Crystal; Symmetry; Case; Theory; Theoretical bandgap energy [eV]; lab value
AgAlSeSO8; C2/m; C2/m order with 0% unlike pairs; DFT (PBEsol); 1.9; -
C8H8OS2; P-1; +0.5% biaxial strain in the (001) plane; GW (G₀W₀@r2SCAN); 4.0; -
tungsten ditelluride; No. 187; -; HSE03; 1.2; WTe2 (6-layer polytype, Pmn21): band gap = 0.03 eV (film, doped, 2 layers, 10 K, ARPES)
Cu2 S2 Si1 Te2 Zn1; No. 5; -; HSE12s; 1.9; -
Br3 Cd3 Sb1; No. 6; -; M06-HF; 6.0; -
Au5Ag; P-62m; -; HSE06 hybrid DFT; 0.0; -
Ru1 Ti3; No. 225; at 7.5 gigapascals; BEEF-vdW; 0.0; -
Cl4 S2 Sb4 Se1 Te1; No. 8; -; M06-SX; 2.0; -
Mo1 Nb1 Se6 W1; No. 8; -; HSE12; 0.0; -
As2 Fe1 Ti4 Zr2; No. 38; constrained to the Hf4Zr2FeAs2 lattice; HSE06 hybrid DFT; 0.0; -
anticotunnite magnesium silicide; -; at 4 gigapascals; HSE06 hybrid DFT; 0.0; Mg2Si (antifluorite, Fm-3m) at ambient pressure: band gap = 0.77 eV (0 K)
Pb4CGe3; P3m1; -; r2SCAN meta-GGA; 0.0; -
Ga1 K1 Te2; No. 66; -; HSE06 hybrid DFT; 1.8; -
In3 N7 Sc4; No. 139; -; r2SCAN meta-GGA; 0.9; -
Al1 Br2 I1; No. 12; -; DD-RSH-CAM; 4.9; -
bismuth monotelluride; No. 225; -; HSE06 hybrid DFT; 0.0; -